How well do first-principles methods describe C12H16Cl4N2Pd (C2/m)?

Volume: calculated: r²SCAN+rVV10 11.21 Å³/atom | measured: 11.72 Å³/atom (173 K, diffraction)